chalcopyrite CuBS2, start: HSE06 by G₀W₀@HSE06 -> minimum direct G0W0 band gap (HSE06 starting point) 2.90 eV, excess of the smallest direct quasiparticle bandgap over the fundamental one in one-shot GW from HSE06 0.00 eV [experimental value: band gap 3.61 eV (powder, UV-Vis diffuse reflectance)]
Ca7Cu16ZnS16 [C2, #5] by r²SCANh -> ΔHf -1.06 eV per atom
(111)-oriented TbCdSn2 surface [P4/mmm, #123] by r²SCAN -> surface energy σ 0.59 J m-2
(111)-oriented L12 PdCu3 surface [Pm-3m, #221] by the study of adsorption in the RPA (on RPBE's orbitals and structures) -> E_top − E_other for CO (RPA, most favorable other site) -0.27 eV, energy of on-top H relative to its most favourable other adsorption site in the random phase approximation 0.55 eV
LaPt4B [P6/mmm] by r²SCAN -> net magnetization 0.00 μB/atom
(310)-oriented BiSc3Te2 surface [Cmcm, #63] by PBEsol -> surface energy σ 0.77 J m-2
Bi4CdTe7 [P-3m1, #164] by r²SCAN+D4 -> density 7.48 g cm⁻³, decomposition energy (negative if stable) 14 meV/atom
Na3Sr2SbO6 [Fddd] by HSE06 -> calculated bandgap energy 4.03 eV
Hf2TiC2 [Fddd, #70] by r²SCAN+rVV10 -> weighted surface energy of the Wulff shape 2.42 J m-2, Wulff area fraction of the main facet family 55 %, Wulff shape flatness 1.005, elongation of the equilibrium crystal shape 1.01, formation energy E_f of 5 nm NPs -0.624 eV per atom
Y5Se2 [C2/c, #15] by r²SCAN -> specific surface energy of the easiest face in its most favourable termination 0.69 J m-2, work function ϕ of the energetically favoured termination of the easiest-to-form crystal face 2.78 eV
Sr2ZnTeO6 [C2/m], (110) surface by r²SCAN -> surface energy σ 1.04 J m-2
Hf2ZrN4 [Cmcm, #63] by r²SCAN -> density 9.99 g cm⁻³, decomposition energy (negative if stable) -5 meV/atom, E_coh per atom 7.25 eV per atom
Fe2WO6 [Pbcn], element: O, u: Fe 2.4 by r²SCAN+U with 2.4 eV on Fe -> surface oxygen vacancy formation energy 2.63 eV
KGe3Te4 [Cmmm, #65] by r²SCAN+rVV10 -> V/N 28.5 Å^3/atom
SrTiN2 [P4/nmm, #129] by a fit to the RPA's screening (on r²SCAN's bands) -> screening parameter 1.38 Å⁻¹
Mn5Co [Cmmm, #65] by r²SCAN -> ΔHf -0.06 eV per atom